{"compound": "rhombohedral KBiTi2O6", "space_group": "R3", "experiment": "K0.5Bi0.5TiO3 (alloy, P4mm): optical gap 3.01 eV (ceramic, direct, (αhν)^2 plot, UV-visible Tauc plot)", "method": "HSE06 hybrid DFT", "computed bandgap energy [eV]": 4.10}
{"compound": "Cr2O5", "space_group": "Pmmn", "method": "r²SCAN+U", "computed bandgap energy [eV]": 1.56}
{"compound": "NaLaTiO4", "space_group": "Ama2", "method": "HSE06 hybrid DFT", "computed bandgap energy [eV]": 5.84}
{"compound": "Fe2Ni3Be", "space_group": "P4/mmm", "method": "r2SCAN meta-GGA", "computed bandgap energy [eV]": 0.00}
{"compound": "trigonal RbLi2YSb2", "space_group": "P-3m1", "method": "r²SCAN+rVV10", "computed bandgap energy [eV]": 0.96}
{"compound": "triclinic Rb2Li2SnO4", "space_group": "P-1", "method": "DD-r²SCANH with spin-orbit coupling", "computed bandgap energy [eV]": 6.13}
{"compound": "Cu3TaSe4", "space_group": "P-43m", "experiment": "band gap 2.35 eV", "method": "vdW-DF-cx", "computed bandgap energy [eV]": 1.54}
{"compound": "monoclinic SnBr2", "space_group": "C2/m", "experiment": "SnBr2 (Pnma): band gap 3.4 eV (powder, 300 K, diffuse reflectance)", "method": "DD-r²SCANH with spin-orbit coupling", "computed bandgap energy [eV]": 2.88}
{"compound": "orthorhombic Ca2MgF6", "space_group": "Immm", "method": "HSE06 hybrid DFT", "computed bandgap energy [eV]": 9.07}
{"compound": "tetragonal LiFeCl4", "space_group": "P-42c", "method": "HSE06 hybrid DFT", "computed bandgap energy [eV]": 3.69}
{"compound": "tetragonal K2ThCl6", "space_group": "I4/mmm", "method": "r²SCAN+rVV10", "computed bandgap energy [eV]": 4.52}
{"compound": "monoclinic Cd4SiSe6", "space_group": "Cc", "experiment": "band gap 1.95 eV (monoclinic)", "method": "r²SCANh", "computed bandgap energy [eV]": 1.89}
{"compound": "trigonal KCaBiI6", "space_group": "P312", "method": "vdW-DF-cx", "computed bandgap energy [eV]": 2.88}
{"compound": "K3Mn2Pd2F12", "space_group": "P1", "method": "r²SCAN+U", "computed bandgap energy [eV]": 0.00}
{"compound": "TaI3Br2", "space_group": "P63/mmc", "method": "HSE06 hybrid DFT", "computed bandgap energy [eV]": 2.73}
{"compound": "cubic VPt3", "space_group": "Pm-3m", "system": "nonmagnetic calculation", "method": "GGA-PBE", "computed bandgap energy [eV]": 0.00}
{"compound": "triclinic Cs2NaSb7", "space_group": "P1", "method": "HSEsol", "computed bandgap energy [eV]": 1.12}
{"compound": "rhombohedral Cs2Sn2O3", "space_group": "R-3m", "method": "DD-r²SCANH with spin-orbit coupling", "computed bandgap energy [eV]": 2.19}
{"compound": "rhombohedral Pb2ZrSnO6", "space_group": "R3m", "method": "HSE06 with spin-orbit coupling", "computed bandgap energy [eV]": 3.90}
{"compound": "tetragonal V4W3Os5", "space_group": "P4/mmm", "method": "r2SCAN meta-GGA", "computed bandgap energy [eV]": 0.00}
{"compound": "monoclinic ScAl(OH)6", "space_group": "Pc", "method": "r²SCAN+rVV10", "computed bandgap energy [eV]": 5.41}
{"compound": "monoclinic LiYO2", "space_group": "P21/c", "method": "HSE06 hybrid DFT", "computed bandgap energy [eV]": 5.80}
{"compound": "orthorhombic BaFeON", "space_group": "Cmce", "method": "r2SCAN meta-GGA", "computed bandgap energy [eV]": 1.56}
{"compound": "orthorhombic KCrF3", "space_group": "Fmmm", "method": "r²SCAN+U", "computed bandgap energy [eV]": 1.71}